Crystal	Space group	System	Method	Formation energy [eV/atom]	expt.
monoclinic NaGeSbTe3	Cm	-	r2SCAN+rVV10	-0.35	-
chalcopyrite LiAlTe2	-	-	HSEsol	-0.84	-
orthorhombic Sn4TeS3	Pmn21	-	r2SCAN+rVV10	-0.38	-
trigonal Sc2O	P-3m1	treated as non-magnetic	r²SCAN	-2.08	-
hexagonal BaZrO3	P63/mmc	-	r²SCAN	-3.54	BaZrO3 (Pm-3m): formation enthalpy -1780 kJ/mol, or -3.689 eV/atom (298 K, Barin's thermochemical tables)
triclinic Ag16Ta15TcO48	P1	-	r²SCAN	-2.16	-
monoclinic Cu2ZnGeTeS3	Cm	-	r²SCAN	-0.44	-
orthorhombic DyAlO3	-	-	r²SCAN	-3.67	formation enthalpy -3.72 eV/atom (perovskite, 298 K)